compound	space group	case	observed	theory	remark	highest phonon wavenumber at q = 0 (without LO–TO splitting) [cm^-1]
ZrRuRhGa	F-43m	-	-	PBEsol	without LO-TO splitting	216
RuPSe	P21/c	-	-	r2SCAN	without LO-TO splitting	382
HgCd<sub>4</sub>Se<sub>5</sub>	R3m	-	-	PBEsol	without LO-TO splitting	193
InGa<sub>3</sub>AlAs<sub>2</sub>Sb<sub>3</sub>	Cm	at p = 1.5 GPa	-	r2SCAN	without LO-TO splitting	336
AuGaS<sub>2</sub>	R-3m	-	-	SG4	without LO-TO splitting	442
wurtzite BeS	P6<sub>3</sub>mc	-1.5% biaxial strain parallel to (11-20)	-	SevenNet-l3i5+D3(BJ) (machine-learned potential)	without LO-TO splitting	567
chalcopyrite ZnGeP<sub>2</sub>	-	+0.5% biaxial strain parallel to (110)	unstrained ZnGeP2 (I-42d): highest zone-centre phonon = 399 cm⁻¹ (optical phonon spectroscopy)	HSE06	without LO-TO splitting	398
CaScCu<sub>2</sub>Si<sub>2</sub>	P-3m1	at the lattice parameters of CaScCu<sub>2</sub>Ge<sub>2</sub>	-	HSE06	without LO-TO splitting	309
ScMoN<sub>3</sub>	Pmc2<sub>1</sub>	-	-	PET-OMat-S+D3(BJ) (machine-learned potential)	without LO-TO splitting	892
Ni<sub>2</sub>Ge	P6<sub>3</sub>/mmc	-1% biaxial strain parallel to (0001)	-	r2SCAN	without LO-TO splitting	313
NaClF<sub>6</sub>	R-3	-	-	PBEsol+D3(BJ)	without LO-TO splitting	580
VTa<sub>4</sub>TiC<sub>6</sub>	P-3m1	-	-	PET-OMAD-S (machine-learned potential)	without LO-TO splitting	703
InAl<sub>3</sub>P<sub>4</sub>	Pm	-	-	PBEsol	without LO-TO splitting	440
YScSe2O6F2	Pm	-	-	r2SCAN	without LO-TO splitting	879
Ta<sub>5</sub>V	P4/mmm	-	-	HSE06	without LO-TO splitting	215
CdSnZn<sub>2</sub>Te<sub>4</sub>	I-4	-	-	PET-OMAD-S (machine-learned potential)	without LO-TO splitting	180
Hg4SSeTe2	I-42m	+2.4% strain along [110], no Poisson relaxation	-	Stillinger-Weber (force field)	without LO-TO splitting	318
GeCu2O4	C2/c	+2.4% uniaxial strain along [100]	-	r2SCAN	without LO-TO splitting	766
InGeTe<sub>2</sub>	R-3m	(0001) plane strained biaxially by +3%, remaining dimensions unchanged	-	rev-vdW-DF2	without LO-TO splitting	130
BaZnO2	P3121	-1.2% uniaxial strain along [0001]	-	r2SCAN	without LO-TO splitting	629
1T-TiTe2	P-3m1	+1.5% uniaxial strain along [1-100]	-	HSE06+D3(BJ)	without LO-TO splitting	311
MgBeZn2S4	R3m	-	-	r2SCAN	without LO-TO splitting	602
ilmenite-type ZnSiO<sub>3</sub>	R-3	uniaxial strain ∥ [1-100]: -2.25%	-	PBEsol	without LO-TO splitting	788
La<sub>2</sub>GaSi<sub>2</sub>	P4/mbm	-	-	PBEsol	without LO-TO splitting	384